## epsilon-AuSn₂, -1.5% biaxial strain in the (001) plane
PET-MAD-S 1.6 (machine-learned potential) results
volume: 25 Å³ per atom
measured: unstrained AuSn2 (Pbca): volume 23.72 Å³/atom (diffraction)

## Al₆PAs₅ (space group P3m1, no. 156)
GFN1-xTB (tight binding) results
shear modulus (Hill average): 29.33 GPa
Young's modulus (Hill average): 76.99 GPa
elastic constant C11: 115.0 GPa
elastic constant C12: 49.40 GPa
elastic constant C13: 41.28 GPa
elastic constant C33: 122.0 GPa

## TiZr₃O₈ (space group P-4m2, no. 115)
MACE-MPA-0 (machine-learned potential) results
volume: 11 Å³ per atom

## TiHf₂O₆ (space group C222, no. 21)
DFT (PBEsol) results
remark: without LO-TO splitting
highest zone-center phonon: 954 cm⁻¹

## CdPb₃STe₃ (space group Pmm2, no. 25)
DFT (PBE) results
electron effective mass: 0.47 electron masses

## FePt₃Ni₂ (space group P2/m, no. 10), +1.6% biaxial strain in the (001) plane
DFT (PBEsol) results
volume: 13 Å³ per atom

## NiHfO₃ (space group R-3, no. 148), spins ferromagnetic
DFT (PBE) results
volume: 11 Å³ per atom

## Al₂SeS (space group P-6m2, no. 187), -1.6% biaxial strain in the (0001) plane
PET-OMat-S+D3(BJ) (machine-learned potential) results
volume: 22 Å³ per atom

## WSSe, sheet
HSE06@PBE results
theoretical band gap: 2.4 eV

## GeTaCSn (space group Pmm2, no. 25)
MACE-MPA-0 (machine-learned potential) results
remark: doubtful: it relaxed to a cell whose proportions differ from the given one's by over 8%
bulk modulus: 71 GPa

## SnSi3 (space group P-4m2), +2.25% uniaxial strain along [110]
HSE06@PBE results
theoretical smallest direct gap: 0.921 eV

## L12 TiPt3 (space group Pm-3m)
AM05 results
volume: 15 Å³ per atom
measured: volume 14.80 Å³/atom (diffraction)

## V4Co2O9F3 (space group C2)
PBE+U results
volume: 11 Å³ per atom

## AuCuAl₄ (space group Cccm, no. 66), +2.4% uniaxial strain along [100], other dimensions held
DFT (PBE) results
density of states within about 0.4 eV of the Fermi level: 0.363 states/eV per atom
energy relative to the unstrained cell: 4.400 meV/atom
uniaxial stress, positive in tension: 3.273 GPa

## ScInN2 (space group C2/m)
r2SCAN meta-GGA results
theoretical smallest direct gap: 1.881 eV

## KLiPbN2 (space group P-4m2)
PET-MAD-S 1.6 (machine-learned potential) results
bulk modulus: 49 GPa